Compound, Symmetry, System, Method, Computed E_g [eV], lab value
D03 W3Ta, -, -, r2SCAN, 0.00, -
In3CdGeN5, C222_1, -, r2SCAN, 0.26, -
Ni2Ta3Th, P6/mmm, -, r2SCAN, 0.00, -
Ni3CoFe2Mn3, P4mm, -, r2SCAN, 0.00, -
lutetium orthoborate, P3_1, -, DD-RSH-CAM with spin-orbit coupling, 8.90, -
SnHfCa2O6, P2_1/c, -, HSE06, 6.12, -
WTa3CN3, Pmm2, -, r2SCAN, 0.00, -
Ga15InCdHg7O32, R3m, -, HSE06, 2.22, -
Al2Ti4O, P-3m1, -, r2SCAN, 0.00, -
ZnCo2O4, Fd-3m, -, HSE06, 4.01, "ZnCo2O4 (Fd-3m): optical gap 2.26 eV (film, optical transmission)"
Li3Ga2BTe2S4, I-42d, -, r2SCAN, 2.87, -
BeB12N2, R-3m, -, HSE06, 3.82, -
ZnGaTiN3, Cc, -, DD-RSH-CAM with spin-orbit coupling, 4.35, -
K2Rb2Ge9, I4mm, -, r2SCANh, 1.76, -
WTe3O12, R-3, -, DD-RSH-CAM with spin-orbit coupling, 4.98, -
PbHg3CdZn4Sn3O16, P1, no spin, r2SCAN, 0.58, -
Cd5OS4, P-4m2, -, HSE06, 1.16, -
SnTi3N, Pm-3m, -, r2SCAN, 0.00, -
h-tungstia, P6/mmm, -, HSE06, 1.75, "WO3 (hexagonal, P6/mmm): optical gap 3.17 eV (nanostructure, hydrothermal nanosheet film grown with 20% ethanol, UV-Vis Tauc plot)"
ordered ZnTe0.125Se0.875, F-43m, -, DD-r2SCANH with spin-orbit coupling, 2.31, -
Hf2BiYO8, Fmm2, -, DD-r2SCANH with spin-orbit coupling, 3.28, -
Hf4CdCa3O12, R3, -, HSE06, 5.74, -
Al3Ni2CoY3, P-62m, -, PBEsol, 0.00, -
Ta2BiY2LaO12, P2/c, -, DD-RSH-CAM with spin-orbit coupling, 4.38, -